Crystal	Symmetry	System	measured	Theory	Remark	Result
rhombohedral SrSiH6	R-3m, rhombohedral	-	-	r²SCAN	-	volume 9.7 Å³/atom
tetragonal InK4Br5 (001)	I4/m, tetragonal	9.8 Å thick	-	PBEsol	-	ionization energy 4.88 eV
SrCo2PAs	I4mm	Zn substituting for Co, 1 in 10	-	PET-OMat-S (machine-learned potential)	-	substitution energy 1.16 eV
monoclinic Pt4Ta	C2/m, monoclinic	neutral tantalum monovacancy (V_Ta), supercell of 30 atoms	-	HSE06	-	density of states within about 0.4 eV of the Fermi level 0.712 states/eV per atom
tetragonal Pt7VGe2	I4/mmm, tetragonal	-	-	PBEsol	-	density of states within about 0.4 eV of the Fermi level 0.599 states/eV per atom; spin polarisation near the Fermi level 21.03 %; largest spin moment on one atom 0.935 μB
tetragonal Ru3Nb2Y (110)	P4/mmm, tetragonal	6.7 Å thick	-	HSE12	-	calculated band gap 0.00 eV
L21 AlFeCo2	-	molybdenum on the iron site (Mo_Fe), on 1 of 8 sublattice sites	-	HSE06	-	density of states within about 0.4 eV of the Fermi level 0.295 states/eV per atom; spin polarisation near the Fermi level 2.02 %; net spin moment of the cell 38.01 μB; largest spin moment on one atom 3.217 μB
Ga6AlPAs6	R3m	neutral Al interstitial, 42-atom cell	-	mTASK	-	calculated widest gap near the Fermi level 0.711 eV; calculated gap between filled and empty levels 0.000 eV
tetragonal Al3NiPtRu	P4mm, tetragonal	-	-	PBEsol	-	energy of formation -0.80 eV/atom
D03 GaFe3	Fm-3m, cubic	titanium on the gallium site (Ti_Ga), on 1 of 8 sublattice sites	-	r²SCAN	doubtful	density of states within about 0.4 eV of the Fermi level 0.673 states/eV per atom; spin polarisation near the Fermi level -48.68 %; net spin moment of the cell 59.94 μB; largest spin moment on one atom 2.745 μB
triclinic AlGa6As4Sb3	P1, triclinic	phosphorus on the arsenic site (P_As) (site 2 of 4), on 1 of 8 sublattice sites	-	BEEF-vdW	doubtful: it includes the strain energy of another functional's geometry	substitution energy -0.04 eV
monoclinic BaAs3 (010)	P21/c, monoclinic	7.8 Å thick	-	rev-vdW-DF2	-	calculated band gap 0.00 eV
tetragonal Cd2SeTe (100)	P4/nmm, tetragonal	6.3 Å thick	-	PBEsol	-	surface energy 0.55 J/m2
trigonal CdPb2Te3 (11-20)	P-3m1, trigonal	11.1 Å thick	-	HSE06	-	calculated smallest direct gap 1.290 eV
tetragonal AuScBa (100)	P4/nmm, tetragonal	9.6 Å thick	-	rev-vdW-DF2	-	density of states within about 0.2 eV of the Fermi level 1.451 states/eV per atom
monoclinic Al3Ga3P4As2	Pm, monoclinic	neutral aluminum monovacancy (V_Al) (site 3 of 3), supercell of 24 atoms	-	HSE06	doubtful: the moment doesn't fit the electron count, so bands are partly filled on this k-mesh	calculated widest gap near the Fermi level 1.205 eV; calculated gap between filled and empty levels 0.000 eV; net spin moment of the cell 1.5 μB; largest spin moment on one atom 0.424 μB
orthorhombic ZnMgS2 (010)	Pmc21, orthorhombic	6.8 Å thick	-	HSE06	-	calculated band gap 4.02 eV
MoWTe4	-	2D form	-	r²SCAN	-	electron affinity 3.84 eV
Co5Pt2	C2/m	-	-	PBEsol	-	lattice constant a 8.121 Å; lattice constant b 3.602 Å; lattice constant c 5.761 Å; density 13.64 g/cm³; mean distance to the nearest neighbour 2.524 Å; β of the conventional cell 98.47 °
tetragonal Zn11Ca	I41/amd, tetragonal	mercury on the zinc site (Hg_Zn) (site 3 of 3), on 1 of 22 sublattice sites	-	r2SCAN+D3(BJ)	-	density of states within about 0.4 eV of the Fermi level 0.187 states/eV per atom
tetragonal CoV8	I4/mmm, tetragonal	-	-	MACE-MPA-0 (machine-learned potential)	-	bulk modulus 198 GPa
Y4RhNi	C2/c	(001) surface, 7.6 Å film	-	r²SCAN	-	density of states within about 0.2 eV of the Fermi level 1.030 states/eV per atom
orthorhombic NbTaTi2C4	Pmmm, orthorhombic	nitrogen on the carbon site (N_C) (next to 2 Ta and 4 Ti), on 1 of 16 sublattice sites	-	SevenNet-0 (machine-learned potential)	-	substitution energy -1.50 eV
tetragonal Al5NiTaTi	P4/mmm, tetragonal	germanium on the aluminum site (Ge_Al) (next to 8 Al and 4 Ta), on 1 of 20 sublattice sites	-	PBEsol+DMFT	-	largest lasting moment of a d shell in the paramagnet 0.413 μB; largest instantaneous moment of a d shell 1.695 μB
monoclinic VZr2S4Te2	Cm, monoclinic	-	-	r2SCAN+D3(BJ)	-	lattice constant a 14.16 Å; lattice constant b 3.600 Å; lattice constant c 9.580 Å
monoclinic Sn2AgAu7Sb2	C2/m, monoclinic	neutral gold monovacancy (V_Au) (12-fold site), 24-atom host supercell, chemical potentials taken from the elemental phases	-	BEEF-vdW	doubtful: it includes the strain energy of another functional's geometry	defect formation energy 0.35 eV
triclinic GaMg	P-1, triclinic	-	GaMg (I41/a): volume = 19.16 Å³/atom (diffraction)	PBEsol	-	volume 18.9 Å³/atom
Cs6AlSb3	P21/m	(010) surface, 9.7 Å film	-	PBEsol	-	electron affinity 1.95 eV
La3BiSe2	P-3m1	(10-10) surface, 11.4 Å film	-	PBEsol	-	work function 3.02 eV
TiMo2Si2Ge4	C2	-	-	HSE06	-	energy of formation -0.31 eV/atom
hexagonal Sc4MgC2S	P-6m2, hexagonal	neutral scandium monovacancy (V_Sc) (6-fold site), supercell of 32 atoms	-	r²SCAN	-	density of states within about 0.4 eV of the Fermi level 0.332 states/eV per atom
SrAuCuSi2	I-4m2	(100) surface, 6.4 Å film	-	PBEsol	doubtful	density of states within about 0.2 eV of the Fermi level 0.386 states/eV per atom